formula & symmetry & case & experiment & method & remark & result \\
\hline
Re$_4$S$_3$Se$_2$Te$_3$ & Cm & - & - & r2SCAN+D3(BJ)-ATM & - & N(E) within ~0.4 eV of E$_F$ 0.286 states/eV per atom \\
ordered W$_{0.5}$Mo$_{0.5}$ & Cmme & - & - & r2SCAN meta-GGA & doubtful: it includes the strain energy of another functional's geometry & enthalpy of formation 0.01 eV atom⁻¹ \\
TaPb$_2$YO$_6$ & Amm2 & - & - & SevenNet-l3i5+D3(BJ) (machine-learned potential) & - & enthalpy of formation -2.34 eV atom⁻¹ \\
B2 KCl & Pm-3m & (110) surface, 7.9 Å film & KCl (Fm-3m): surface energy = 0.11 J/m² (298 K) & r2SCAN+D4 & doubtful: it includes the strain energy of another functional's geometry & surface energy 0.28 J/m² \\
Sn$_2$CuAu & P$\bar{3}$m1 & - & - & DFT (PBEsol) & - & V/N 20.3 Å3/atom \\
Al$_2$Ti$_4$CN & P$\bar{3}$m1 & Ga substituting for Al, 12.5% Ga & - & DFT (PBEsol) & - & cell parameter a 3.007 Å; c-axis lattice parameter 13.51 Å; avg. dopant–NN distance (12 neighbors) 2.914 Å; volume change per atom -0.243 % \\
sphalerite (zinc sulfide) & - & (110) facet, 17.1 Å film & ionisation energy = 7.5 eV ((110) face, photoemission) & RPBE & - & ionisation energy 5.96 eV \\
HgCd$_4$SSe$_4$ & R3m & - & - & Stillinger-Weber (force field) & - & second-order elastic constant C$_{44}$ 27.17 GPa; ν$_H$ 0.269; speed of sound (longitudinal, polycrystalline) 3.937 km/s; polycrystalline shear wave velocity 2.214 km/s; Debye temperature derived from elastic moduli 243.9 K \\
ordered GeS$_{0.5}$Se$_{0.5}$ & Pmn2$_1$ & - & GeS0.5Se0.5 (alloy, Pnma): band gap = 1.38 eV (polarised absorption and photoreflectance) & GLLB-SC & - & calculated E$_{gap}$ 1.35 eV \\
lithium zinc phosphide (LiZnP) & F$\bar{4}$3m & - & volume = 16.08 Å³/atom (diffraction) & MACE-MPA-0 (machine-learned potential) & - & V/N 15.9 Å3/atom \\
PtSSe & P3m1 & neutral F interstitial, 24-atom cell, from the pure elements & - & DFT-LDA & doubtful: it includes the strain energy of another functional's geometry & formation energy E$_f$ -1.49 eV \\
rhombohedral germanium telluride & - & - & optical gap = 0.8 eV (crystalline, approximate absorption edge, probably Burstein-shifted above the true gap) & PW91 & doubtful: the k-points may have missed a band edge, or a crossing of bands & calculated E$_{gap}$ 0.77 eV \\
TiHf$_2$C$_3$ & P$\bar{3}$m1 & (10$\bar{1}$0) facet, 11.1 Å film & - & DFT-LDA & - & N(E) within ~0.2 eV of E$_F$ 0.446 states/eV per atom \\
ordered GaSe$_{0.5}$S$_{0.5}$ & R3m & two-dimensional crystal, 2 layers & - & r2SCAN+D3(BJ) & - & calculated min. direct gap 2.169 eV \\
h-scandium nitride & - & (11$\bar{2}$0) facet, 5.5 Å film & bulk ScN (Fm-3m): band gap = 0.9 eV & HSE03 & - & calculated E$_{gap}$ 1.68 eV \\
SiGe & P3m1 & Bi substituting for Ge, 1 in 18 & - & DFT (PBE) & doubtful: it includes the strain energy of another functional's geometry & substitutional energy 1.62 eV \\
dhcp Al & P63/mmc & (0001) surface, 16.6 Å film & - & DFT (PBE) & - & N(E) within ~0.2 eV of E$_F$ 0.427 states/eV per atom \\
ordered W$_{0.125}$Mo$_{0.875}$N & Pmm2 & neutral N vacancy (site 3 of 4), 32-atom cell & - & r2SCAN meta-GGA & - & N(E) within ~0.4 eV of E$_F$ 0.382 states/eV per atom \\
TiGeSi & C2/c & - & - & PET-OMAD-S (machine-learned potential) & - & enthalpy of formation -0.58 eV atom⁻¹ \\
Fe2SeTe & P4mm & - & - & rev-vdW-DF2 & - & N(E) within ~0.2 eV of E$_F$ 0.784 states/eV per atom; Fermi velocity averaged over the Fermi surface 2.643 10⁵ m/s; DOS spin polarization near E$_F$ 0.72 %; maximum local spin moment 1.744 Bohr magnetons \\
CoAl & P63/mmc & In substituting for Al, 12.5% In & - & DFT (PBEsol) & - & cell parameter a 2.723 Å; c-axis lattice parameter 7.710 Å; avg. dopant–NN distance (12 neighbors) 2.646 Å; volume change per atom 3.924 % \\
chromium(III) chloride (CrCl$_3$) & - & two-dimensional crystal & - & r2SCAN meta-GGA & - & ionisation energy 7.28 eV \\
Zn$_3$Cd$_2$MgO$_6$ & C2 & neutral interstitial Cd, 36-atom cell, from the pure elements & - & PET-OMat-S (machine-learned potential) & - & formation energy E$_f$ 2.78 eV \\
B1 barium oxide & - & neutral O vacancy, 32-atom cell, Ba-rich & - & SevenNet-l3i5 (machine-learned potential) & - & formation energy E$_f$ -0.24 eV \\
Al$_{12}$Nb & Im$\bar{3}$ & (001) facet, 3.8 Å film & - & optB88-vdW & - & workfunction 4.53 eV \\
ruthenium monophosphide (RuP) & - & (100) thin film, about 8 Å thick, with As for the outermost P & - & r2SCAN meta-GGA & - & workfunction 4.67 eV \\
ordered W$_{0.5}$Mo$_{0.5}$S$_2$ & Cm & two-dimensional crystal, 2 layers & W0.5Mo0.5S2 (alloy, P63/mmc): optical gap = 1.87 eV (1 layer, reflectance contrast at room temperature) & HSE06@PBE & - & calculated E$_{gap}$ 1.81 eV \\
GaAl$_2$In$_3$P$_3$As$_3$ & Cm & - & - & DFT (PBEsol) & - & cell parameter a 7.078 Å; b-axis lattice constant 12.26 Å; c-axis lattice parameter 7.065 Å; mass per unit volume 4.516 g/cc; mean nearest-neighbour (NN) spacing 2.428 Å; β (conventional cell) 109.5 deg \\
Sc$_4$SbAs$_3$Se$_8$Te$_4$ & R3m & - & - & PET-OMAD-S+D3(BJ) (machine-learned potential) & - & arithmetic mean of the Voigt and Reuss shear moduli 35.17 GPa; Young's modulus E in the Hill approximation 87.22 GPa; second-order elastic constant C$_{11}$ 97.26 GPa; second-order elastic constant C$_{12}$ 29.10 GPa; second-order elastic constant C$_{13}$ 38.86 GPa; second-order elastic constant C$_{33}$ 95.57 GPa \\
ordered In$_{0.5}$Ga$_{0.5}$Bi & P$\bar{4}$m2 & (001) facet, 14.2 Å film & - & DFT-LDA & - & surface energy 0.35 J/m² \\
B19 WIr & Pmma & (100) surface, 4.4 Å film & - & WC & - & workfunction 5.03 eV \\
ordered MoTe$_{1.5}$S$_{0.5}$ & Cm & two-dimensional crystal, 3 layers & - & DFT-LDA & doubtful & ionisation energy 4.24 eV \\